DFT results

rhombohedral AsGaInSb in R3m, #160 was studied in PET-MAD-S 1.6 (machine-learned potential) (remark: without LO-TO splitting), where its highest phonon wavenumber at q = 0 (without LO–TO splitting) equals 247 1/cm.

Within PET-OMAD-S (machine-learned potential), tetragonal GaScSr in P4/nmm, #129 is found to have a volume of 27.6 A^3/atom.

trigonal AgAu2Ga2Lu in P-3m1, #164 was studied in DFT-PBEsol, where its B0 equals 110 GPa.

tetragonal PSiTa in P4/nmm, #129 was studied in DFT-PBEsol, where its calculated band gap equals 0.00 eV.

Within r2SCAN+rVV10+SOC, monoclinic Cu2Ga2STe3 in C2, #5 is found to have an E_mix (ref. CuGaS2 and CuGaTe2, both I-42d) of 28.89 meV atom⁻¹.

Pb4SbSe2Br in I4/mmm was studied in PET-OMAD-S (machine-learned potential), where its B0 equals 42 GPa.

Within DFT-PBEsol, orthorhombic Ca2O3Sr in Immm, #71 is found to have a calculated minimum direct band gap of 2.832 eV.

antifluorite Li2Te in Fm-3m was studied in DFT-HSE06, where its volume equals 22.7 A^3/atom. In experiments on it, the volume is 22.93 Å³/atom (diffraction).

Within N12, LiCd2InTe2Se2 in Fmm2 is found to have a calculated band gap of 1.05 eV.

Within DFT-PBEsol, cubic Mg4RbSr in F-43m, #216 is found to have a resistivity ρ at 300 K of 31.3 μΩ-cm.

Within DFT (LDA), orthorhombic MoPtRuW in Pmmm, #47 is found to have a lowest zone-center optical phonon frequency (negative if imaginary) of 115.7 1/cm.

Within LC-ωPBE, tetragonal Br2Cl4STl2 in I4/mmm, #139 is found to have an isotropic shear modulus μ (Hill approximation) of 8.29 GPa, a polycrystalline Young's modulus (Hill) of 20.91 GPa, an ω_max(Γ) of the simulation cell of 337.8 1/cm, a Hill-averaged Poisson ratio of 0.262, a longitudinal sound velocity vl (polycrystalline) of 2.289 km s⁻¹ and an aggregate shear-wave velocity VS of 1.300 km s⁻¹.

Within DFT-HSE06, MgPt2Si in I4/mmm (on the lattice of MgPt2Ga) is found to have a near-Fermi-level density of states (DOS, window half-width ≈ 0.2 eV) of 0.591 states/eV per atom and a mean Fermi speed of 4.757 10⁵ m/s.

orthorhombic ordered K0.5Rb0.5O in Imm2, #44 was studied in MS-PBEl, where its calculated band gap equals 2.56 eV.

Within DFT-r2SCAN, orthorhombic InSb in Cmc21, #36 is found to have a unit-cell parameter a of 4.628 Å, a lattice parameter b of 8.001 Å, a c lattice constant of 7.610 Å, a calculated density of 5.576 g/cc, a mean nearest-neighbour distance of 2.836 Å and a mean nearest-neighbour (NN) distance of antimony for a coordination number of 4 of 2.839 Å. In the lab, InSb (F-43m) shows a density of 5.78 g/cm³ (300 K).

Within DFT-r2SCAN, orthorhombic As4Ca3Pd in Immm, #71 (at the lattice parameters of Sr3PdAs4) is found to have a near-Fermi-level density of states (DOS, window half-width ≈ 0.2 eV) of 0.273 states/eV per atom.

tetragonal AuMoTi in P4/nmm, #129 was studied in DFT-HSE06, where its formation energy per atom equals -0.33 eV atom⁻¹.

Within mBEEF, orthorhombic Al2As3In2Sb in Amm2, #38 (remark: doubtful: the gap is so narrow that the bands may be inverted) is found to have an electron band mass of 0.07 m_e.

Within r2SCAN+rVV10, SnHf2S2Se4 in C2 is found to have a lowest zone-center optical phonon frequency (negative if imaginary) of 46.41 1/cm.

tetragonal Au3LiY4 in P4/mmm, #123 was studied in PET-OMat-S (machine-learned potential), where its lowest zone-center optical phonon frequency (negative if imaginary) equals 34.80 1/cm.

trigonal Al3As2InN2 in P3m1, #156 ([1-100], [11-20] shear strain component = +2.4%) was studied in HSE12s, where its near-Fermi-level density of states (DOS, window half-width ≈ 0.2 eV) equals 0.035 states/eV per atom, its E(ε) − E(0) equals 1.206 meV atom⁻¹ and its shearing stress (τ) equals 0.947 GPa.

Within DFT-HSE06, cubic Ba2O6PdZr in Fm-3m, #225 is found to have an isotropic shear modulus μ (Hill approximation) of 102.7 GPa, a polycrystalline Young's modulus (Hill) of 256.3 GPa, an elastic constant C11 of 329.6 GPa, an elastic constant C12 of 89.96 GPa, an elastic constant C44 of 92.59 GPa and a Hill-averaged Poisson ratio of 0.248.

orthorhombic Ag4BaGe2Si2Sr in Amm2, #38 (+4.5% (001) biaxial strain, out-of-plane dimension fixed) was studied in mBEEF, where its near-Fermi-level density of states (DOS, window half-width ≈ 0.2 eV) equals 0.350 states/eV per atom.

Within rVV10, HfMoS2Te2 in P-6m2 is found to have a volume of 24.3 A^3/atom.

Al4Te4BrClI2 in P1 was studied in GW (G0W0@r2SCAN), where its calculated minimum direct band gap equals 3.754 eV.

Within DFT-r2SCAN, tetragonal AgAsO4Zn in I-4, #82 is found to have a calculated minimum direct band gap of 2.017 eV.

PtAuNi2Si2 in P3m1 was studied in DFT-HSE06, where its near-Fermi-level density of states (DOS, window half-width ≈ 0.2 eV) equals 0.290 states/eV per atom.

tetragonal Ba2CdO6W in I4/m, #87 was studied in DFT-r2SCAN (remark: doubtful), where its electron band mass equals 1.91 m_e.

monoclinic AlBN2 in Pc, #7 (+0.5% axial strain in the [001] direction) was studied in r2SCAN+rVV10, where its unit-cell parameter a equals 3.116 Å, its lattice parameter b equals 5.567 Å, its c lattice constant equals 4.773 Å, its calculated density equals 3.052 g/cc, its mean nearest-neighbour distance equals 1.568 Å and its minimum first-shell distance around Al equals 1.835 Å.

cubic HfIrYZn in F-43m, #216 was studied in DFT-r2SCAN, where its calculated density equals 11.35 g/cc, its mean nearest-neighbour distance equals 2.922 Å, its unit-cell parameter a equals 6.748 Å and its average Hf-site bond length (8 nearest neighbors) equals 2.922 Å.

TaCuZn2 in P4mm was studied in DFT (LDA), where its volume equals 13.6 A^3/atom.

Sn3SiGe4 in R3m was studied in PET-OMAD-S (machine-learned potential), where its volume equals 26.6 A^3/atom.